formula & space group & case & theory & cell volume per atom [Å3/atom] & experiment \\
\hline
boron phosphide & P-6m2 & - & DFT (LDA) & 15.4 & BP (F-43m): volume = 11.68 Å³/atom (diffraction) \\
CuPt3 & Pmmm & - & PET-MAD-S 1.6 (machine-learned potential) & 14.5 & - \\
O6SrTiY2 & R32 & at 4 GPa & MACE-MPA-0 (machine-learned potential) & 14.7 & - \\
cubic strontium fluoride & - & -0.75% biaxial strain in the (001) plane & DFT (LDA) & 15.0 & unstrained SrF2 (Fm-3m): volume = 15.54 Å³/atom (diffraction) \\